{"compound": "CsTlCaBrI3", "space_group": "Imm2", "method": "MACE-MPA-0 (machine-learned potential)", "volume [A^3/atom]": 46.9}
{"compound": "Ru3Zn2Ge", "space_group": "P2/m", "method": "HSEsol", "volume [A^3/atom]": 13.1}
{"compound": "In7As2Sb5", "space_group": "R3m", "system": "-0.75% uniaxial strain along [11-20]", "method": "r2SCAN", "volume [A^3/atom]": 33.2}
{"compound": "HfSi (hafnium monosilicide)", "space_group": "Cmcm", "method": "PET-OMAD-S (machine-learned potential)", "volume [A^3/atom]": 16.7, "observed": "HfSi (Pnma): volume 16.97 Å³/atom (diffraction)"}
{"compound": "intermetallic PdNi2AgSn2", "space_group": "Cmmm", "system": "+2.4% biaxial strain in the (100) plane", "method": "HSE12s", "volume [A^3/atom]": 17.9}
{"compound": "LiCd2InTeSe3", "space_group": "Cm", "method": "PET-MAD-S 1.6+D3(BJ) (machine-learned potential)", "volume [A^3/atom]": 28.4}
{"compound": "wurtzite cadmium monoxide", "system": "+3% biaxial strain in the (10-10) plane", "method": "HSE06", "volume [A^3/atom]": 16.6, "observed": "unstrained CdO (Fm-3m): volume 12.95 Å³/atom (diffraction)"}
{"compound": "Sn6SiO8", "space_group": "F-43m", "method": "MACE-MPA-0+D3(BJ) (machine-learned potential)", "volume [A^3/atom]": 17.9, "observed": "Sn6SiO8 (P63mc): volume 18.77 Å³/atom (diffraction)"}
{"compound": "HgInPS", "space_group": "R3m", "method": "PET-MAD-S 1.6 (machine-learned potential)", "volume [A^3/atom]": 25.8}
{"compound": "intermetallic Fe4Al3", "space_group": "I4/mmm", "system": "+4.5% uniaxial strain along [001]", "method": "HSE06", "volume [A^3/atom]": 13.6}
{"compound": "CaH4O2Br2", "space_group": "C2/m", "method": "B3LYP", "volume [A^3/atom]": 20.2}
{"compound": "calcium bismuth titanium oxide (CaBi2TiO6)", "space_group": "R3", "method": "MS1", "volume [A^3/atom]": 14.3}
{"compound": "scandium indium aluminum nitride (Sc3InAl2N6)", "space_group": "Pmmm", "method": "HSE06", "volume [A^3/atom]": 10.6}
{"compound": "TeSe2", "space_group": "C2/m", "system": "-4.5% biaxial strain in the (100) plane", "method": "LDA", "volume [A^3/atom]": 29.2}
{"compound": "lithium magnesium mercury phosphide (LiMgHgP)", "space_group": "F-43m", "method": "SCAN+rVV10", "volume [A^3/atom]": 17.6}
{"compound": "Ba2AlNbO6 (barium aluminum niobate)", "space_group": "Fm-3m", "system": "-2.4% uniaxial strain along [111]", "method": "r2SCAN", "volume [A^3/atom]": 12.5}
{"compound": "intermetallic NbFe2In", "space_group": "Fm-3m", "system": "-1% biaxial strain in the (110) plane", "method": "revTPSS", "volume [A^3/atom]": 13.7}
{"compound": "NaPbSeI", "space_group": "R3m", "method": "rMS-RPBEl", "volume [A^3/atom]": 33.4}
{"compound": "vanadium iron antimonide (VFeSb)", "space_group": "P63/mmc", "system": "-1.5% uniaxial strain along [1-100]", "method": "SevenNet-0 (machine-learned potential)", "remark": "doubtful: the cells may differ in a second way, such as a distortion that only some of them made, so their differences needn't come from the stated change", "volume [A^3/atom]": 15.0}
{"compound": "Na2Ga2O2SSe", "space_group": "Pm", "system": "+2% biaxial strain in the (001) plane", "method": "r2SCAN", "volume [A^3/atom]": 19.5}
{"compound": "SrH4O2BrCl", "space_group": "Cm", "method": "MS0", "volume [A^3/atom]": 18.4}
{"compound": "yttrium silver sulfide (YAgS2)", "space_group": "C2", "method": "PET-OMAD-S (machine-learned potential)", "volume [A^3/atom]": 21.2}
{"compound": "MgGa2Se4 (magnesium gallium selenide)", "space_group": "I-4", "method": "r2SCAN", "volume [A^3/atom]": 25.6}
{"compound": "SiGeC3", "space_group": "Cm", "method": "GFN1-xTB (tight binding)", "volume [A^3/atom]": 10.8}
{"compound": "beryllium zinc mercury sulfide (Be2ZnHgS4)", "space_group": "P-42m", "system": "+0.5% biaxial strain in the (001) plane", "method": "r2SCAN", "volume [A^3/atom]": 18.3}
{"compound": "Ga2InNSbAs", "space_group": "Cm", "method": "vdW-DF-C09", "volume [A^3/atom]": 22.1}
{"compound": "Sr2SeH2", "space_group": "I4/mmm", "method": "AM05", "volume [A^3/atom]": 19.9}
{"compound": "intermetallic PdCo8", "space_group": "I4/mmm", "method": "MEAM (force field)", "volume [A^3/atom]": 11.6}
{"compound": "intermetallic Ti3VNiZn", "space_group": "Imm2", "method": "HSEsol", "remark": "doubtful: it relaxed to a cell whose proportions differ from the given one's by over 8%", "volume [A^3/atom]": 14.3}
{"compound": "Na3H2F", "space_group": "Immm", "method": "PBEsol", "volume [A^3/atom]": 13.2}
{"compound": "intermetallic Zr2MoPd", "space_group": "P4/mmm", "method": "MS-PBEl", "volume [A^3/atom]": 18.5}
{"compound": "CoPSe (cobalt phosphoselenide)", "space_group": "Pmn21", "method": "HISS", "volume [A^3/atom]": 14.6}